Calculated properties

## monoclinic ordered Mg0.5Zn0.5SiO3 (space group C2/c, monoclinic), shear strain of +1.5% between the [100] and [010] directions
r²SCAN results
mean electron effective mass: 0.47 m_e

## trigonal B4N3Sb (space group P3m1, trigonal)
GFN1-xTB (tight binding) results
volume: 8.9 Å³/atom

## tetragonal Au2BrF (space group I4_1md, tetragonal)
SevenNet-0+D3(BJ) (machine-learned potential) results
remark: doubtful: it relaxed to a cell whose proportions differ from the given one's by over 8%
lowest optical phonon at the zone centre (negative if imaginary): 41.74 cm⁻¹

## orthorhombic La2S3 (space group Pnma, orthorhombic), +1.5% (001) biaxial strain
LDA results
energy relative to the unstrained cell: 4.287 meV/atom
mean in-plane stress, positive in tension: 2.108 GPa

## trigonal Al2NP (space group P3m1, trigonal)
PET-OMAD-S (machine-learned potential) results
lowest optical phonon at the zone centre (negative if imaginary): 142.8 cm⁻¹

## hexagonal Cs3Mn2FeF9 (space group P6_3/mmc, hexagonal)
PBE+U results
largest spin moment on one atom: 4.660 μB

## Al4Ga4Sb5As3 (space group P3m1)
GGA-PBE results
formation energy: -0.22 eV/atom

## B2 IrAl (space group Pm-3m), -3% uniaxial strain along [111], other dimensions held
LDA results
mean distance to the nearest neighbour: 2.502 Å
shortest distance from Ir to its first shell of neighbours: 2.502 Å
longest distance from Ir to its first shell of neighbours: 2.570 Å

## trigonal Se (space group P3221)
GGA-PBEsol results
shear modulus (Hill average): 19.51 GPa
Young's modulus (Hill average): 47.81 GPa
elastic constant C11: 36.83 GPa
elastic constant C12: 10.49 GPa
elastic constant C13: 28.83 GPa
measured: shear modulus 6.46 GPa (gray), Young's modulus 23.4 GPa (hexagonal, isotropic average from single-crystal elastic constants, ultrasonics), C11 18.7 GPa (hexagonal, single crystal, 300 K), C12 7.3 GPa (trigonal, single crystal, 298 K), C13 25.2 GPa (trigonal, single crystal, 298 K)

## L12 TiAl3 (space group Pm-3m)
EAM (force field) results
elastic Debye temperature: 552.9 K
measured: TiAl3 (I4/mmm): Debye temperature 681 K (single crystal, 295 K, from elastic constants, ultrasonic velocities)

## trigonal ordered Ga0.5Al0.5N (space group P3m1, trigonal), -1.5% axial strain in the [1-100] direction
GGA-PBEsol results
mean transverse strain: 0.377 %

## B2 InRh, in the unit cell of ZrRh
GGA-PBEsol results
mean distance to the nearest neighbour: 2.818 Å
mean distance from the In site to its 8 nearest neighbours: 2.818 Å

## Er3AlN (space group Pm-3m)
GGA-PBEsol results
lattice constant a: 4.720 Å
density: 8.572 g/cm³
mean distance to the nearest neighbour: 2.555 Å
measured: a = 4.698 Å (X-ray powder diffraction)

## monoclinic IrCoNi2Si8 (space group Cm, monoclinic)
SevenNet-0 (machine-learned potential) results
bulk modulus: 160 GPa

## cubic Ni4GeS8 (space group F-43m, cubic)
GGA-PBE results
calculated band gap: 0.00 eV

## HfO2 (space group Pca21)
GLLB-SC results
hole mass (harmonic mean over directions): 1.600 m_e

## GeSi3C3Sn (space group P3m1)
PET-OMat-S (machine-learned potential) results
remark: doubtful: it includes the strain energy of another functional's geometry
formation energy: 0.01 eV/atom

## berthierite (FeSb2S4) (space group Pnma, orthorhombic), -2.4% axial strain in the [100] direction
PBE0 results
remark: doubtful
calculated band gap: 2.16 eV

## orthorhombic PtMn2 (space group Immm, orthorhombic), in the unit cell of PtNi2
GGA-PBE results
net magnetic moment: 0.64 μB/atom

## rhombohedral ordered AlP0.5As0.5 (space group R3m, rhombohedral)
GGA-PBE results
hole mass (harmonic mean over directions): 0.292 m_e

## BaNCTeCl (space group P21/m)
HSE06@PBE results
calculated smallest direct gap: 3.545 eV

## orthorhombic TaNbO5 (space group Pmm2, orthorhombic), -1% axial strain in the [001] direction
BLYP results
calculated band gap: 1.39 eV

## trigonal Co2NiSi6 (space group P-3m1, trigonal)
r2SCAN+rVV10 results
density of states within about 0.2 eV of the Fermi level: 0.206 states/eV per atom

## rhombohedral CdZnAsI (space group R3m, rhombohedral), -3% (0001) biaxial strain
LDA results
energy relative to the unstrained cell: 23.88 meV/atom
mean in-plane stress, positive in tension: -4.536 GPa

## TiTaGe4 (space group F222)
GGA-PBE results
formation energy: -0.31 eV/atom

## tetragonal PdCoGaAl (space group P4mm, tetragonal)
rSCAN results
net magnetic moment: 0.22 μB/atom

## ZrSi2-type TiGe2
PET-OMat-S (machine-learned potential) results
volume: 16.4 Å³/atom
measured: TiGe2 (Fddd): volume 15.97 Å³/atom (diffraction)

## cubic Al3Ni (space group Pm-3m, cubic)
GGA-PBE results
elastic constant C44: 25.87 GPa
Poisson's ratio (Hill average): 0.355
longitudinal speed of sound in a polycrystal: 6.248 km/s
transverse speed of sound in a polycrystal: 2.961 km/s
elastic Debye temperature: 409.5 K

## cubic LaIn3 (space group Pm-3m, cubic)
vdW-DF-cx results
volume: 26.2 Å³/atom

## rhombohedral PbCo3Mn4O12 (space group R-3, rhombohedral)
PBE+U results
formation energy: -1.61 eV/atom

## MnP-type NiGe, +1.6% axial strain in the [100] direction
CHGNet 0.3.0 (machine-learned potential) results
energy relative to the unstrained cell: 0.602 meV/atom
uniaxial stress, positive in tension: 0.916 GPa

## cubic ordered Si0.125Ge0.875 (space group P-43m, cubic), -1% (110) biaxial strain
GGA-PBEsol results
volume: 22.2 Å³/atom